Calculated properties

| formula | symmetry | case | theory | remark | result | experimental value |
|---|---|---|---|---|---|---|
| L12 AuCu3 | Pm-3m | +1.6% biaxial strain parallel to (001) | r²SCAN | - | density 12.22 g cm⁻³; nearest-neighbor distance averaged over all atoms 2.634 angstrom; smallest first-neighbour distance of gold 2.634 angstrom; longest center-to-vertex distance in the Au coordination polyhedron 2.685 angstrom; ε_zz (z normal to the (001) plane) -2.287 % | - |
| orthorhombic Ag2NiSn | Pmm2 | +3% biaxial strain parallel to (001) | SevenNet-l3i5 (machine-learned potential) | - | ΔE vs. the undeformed cell 8.606 meV/atom; mean biaxial stress (tension positive) 2.675 GPa | - |
| hexagonal FeTe2 | P63/mmc | - | rev-vdW-DF2 | - | average volume per atom 23.6 A^3/atom | FeTe2 (Pnnm): volume 21.44 Å³/atom (diffraction) |
| tetragonal Ba2ScNbO6 | P4/mmm | lattice parameters set to Sr2ScNbO6 values | GGA-PBE | - | computed E_g (direct) 0.646 eV | - |
| rhombohedral CuScO2 | R3m | under 1.5 GPa pressure | LDA | - | average volume per atom 11.8 A^3/atom | CuScO2 (P63/mmc) at ambient pressure: volume 12.77 Å³/atom (100 K, diffraction) |
| tetragonal BaTiO3 | P4mm | - | PET-OMAD-S (machine-learned potential) | without LO-TO splitting | ω_max(Γ) 519 cm^-1 | highest zone-centre phonon 519 cm⁻¹ (polycrystal, Raman) |
| vacancy-ordered double perovskite Cs2ZrCl6 | - | - | PET-OMat-S (machine-learned potential) | - | average volume per atom 34.7 A^3/atom | volume 31.50 Å³/atom (diffraction) |
| CoBrCl | - | 2D form, in-plane ε_xx = ε_yy = +1.5% | r²SCAN | - | CBM depth below vacuum 5.27 eV | - |